When Mg2Pb (dimagnesium plumbide) (Fm-3m, cubic) is calculated with PET-OMat-S (machine-learned potential), the atomic volume is 27.5 Å^3/atom. Experiment gives it a volume of 26.38 Å³/atom (293 K, diffraction). We ran EAM (force field) on Ti3Mo2Cu5 intermetallic (P3m1, trigonal) and found that its isotropic shear modulus μ (Hill approximation) is 30.74 GPa, its Young's modulus E in the Hill approximation is 84.15 GPa, its elastic stiffness constant C11 is 138.2 GPa, its elastic stiffness constant C12 is 98.28 GPa, its elastic stiffness constant C13 is 73.11 GPa and its elastic stiffness constant C33 is 198.6 GPa. We ran DFT (PBE) on tin zirconium hafnium oxide (Sn2ZrHfO6) (P4/mmm, tetragonal) and found that its atomic volume is 14.4 Å^3/atom. When GaBNSb (P3m1, trigonal) is calculated with WC, the formation enthalpy is 0.07 eV/atom. We ran GW (G₀W₀@PBEsol) on zinc-blende boron antimonide and found that its theoretical minimum vertical band gap is 3.309 eV. We ran PET-OMAD-S (machine-learned potential) on Cu3Au-type Ag3Au and found that its atomic volume is 16.6 Å^3/atom. We ran DFT-LDA on YHfFe4 (F-43m) and found that its DOS within ~0.2 eV of E_F is 0.935 states/eV per atom, its spin polarization near E_F is 11.48 % and its largest on-site spin moment is 1.596 μB. When Ni3Cu5 intermetallic (Cm, monoclinic) (under biaxial strain of +1.5% in the (001) plane) is calculated with DFT (PBEsol), the maximum distance from Cu to its first-shell neighbors is 2.553 Å and the out-of-plane strain normal to (001) is -1.685 %. When cubic perovskite lead metastannate (Pm-3m, cubic) (uniaxial [001] strain of +1%) is calculated with DFT (PBEsol), the m_e* is 0.24 mₑ. When Ni3B (trinickel boride) (Pnma, orthorhombic) (pressurized to 6 GPa) is calculated with DFT-LDA, the theoretical band gap is 0.00 eV. As measured, Ni3B (Pnma) at ambient pressure has a band gap of 0 eV (a metal, no gap). When L12 Pt3Zn (Pm-3m, cubic) is calculated with PET-OMAD-S (machine-learned potential) (remark: without LO-TO splitting), the highest optical phonon frequency at Γ is 192 cm⁻¹. When HfSiO4 (hafnium(IV) silicate) (Cmmm, orthorhombic) (pressurized to 6 GPa) is calculated with GLLB-SC, the m_e* is 0.62 mₑ. When ruthenium tungsten oxide (RuWO5) (Amm2, orthorhombic) (under biaxial strain of +2.25% in the (010) plane) is calculated with CHGNet 0.3.0 (machine-learned potential), the strain energy is 13.16 meV per atom and the average of the two in-plane principal stresses (tension taken as positive) is 6.752 GPa. When SnHfSi2O8 (C2, monoclinic) is calculated with DFT (PBE), the formation enthalpy is -2.56 eV/atom. We ran DFT (PBE) on B2NP (R3m, rhombohedral) (remark: doubtful: the gap is so narrow that the bands may be inverted) and found that its m_h* (harmonic average over directions) is 0.298 mₑ. When lead cadmium selenide (PbCdSe2) (P-6m2, hexagonal) is calculated with r2SCAN+rVV10, the atomic volume is 34.6 Å^3/atom.